Computed values

Crystal, Space group, Method, Result, measured
ArTlTaCl6, F-43m, r2SCAN+rVV10, atomic volume 26.8 Å³/atom, -
BiKP2Se6, P21, DFT-HSE06, calculated direct band gap 2.64 eV, -
KGeBr3, P213, DFT-r2SCAN, ΔH_f -1.16 eV/atom, -
AlCuHf, Imma, DFT-r2SCAN, maximum local moment m_max 0.49 μ_B; J_s 0.23 T; absolute spin polarisation at the Fermi level 8 %; energetic preference for ferromagnetism over the lowest-lying alternative ordering 11 meV per magnetic atom, -
Cs3Au3Sb2, Cmce, DFT-r2SCAN, ΔH_f -0.58 eV/atom, -
Ca3CuO2F4, P4/mmm, DFT-r2SCAN, maximum local moment m_max 0.48 μ_B; J_s 0.00 T; energetic preference for ferromagnetism over the lowest-lying alternative ordering -42 meV per magnetic atom, -
Zn2Be2Ir4Ca, I4/mmm, DFT-r2SCAN, ΔH_f -0.31 eV/atom, -
double perovskite InAgCs2Br6, -, DFT-r2SCAN, magnetic moment 0.00 μB/atom, -
RuLaLiH6, F-43m, DFT-PBE, mass density 4.55 g/cm³; energy relative to the most stable decomposition products -128 meV/atom; cohesive energy (E_coh) 3.42 eV/atom, -
SnTi2PbO6, Pmm2, DFT-PBEsol, ΔH_f -2.37 eV/atom, -
WO3, R3c, r2SCAN+rVV10, atomic volume 12.9 Å³/atom, WO3 (P21/c): volume = 13.24 Å³/atom (diffraction)
Pt2Ni3Th, R3m, DFT-r2SCAN, magnetic moment 0.24 μB/atom, -
FeZn3Te4, P-43m, DFT-PBE, magnetic moment 0.00 μB/atom, -
vacancy-ordered double perovskite Rb2TeCl6, -, HSEsol, calculated direct band gap 3.50 eV; calculated band gap including spin-orbit coupling 3.14 eV; mass density 3.17 g/cm³; energy relative to the most stable decomposition products -65 meV/atom, "optical gap = 2.38 eV (300 K, diffuse reflectance), density = 3.144 g/cm³ (K2PtCl6 type, 298 K, under toluene, pycnometry)"
GaGe2Br7, P-1, r2SCAN+D4, mass density 3.95 g/cm³; energy relative to the most stable decomposition products 5 meV/atom, -
TiMn3O6, R3, r2SCAN+U, calculated E_gap 1.17 eV, -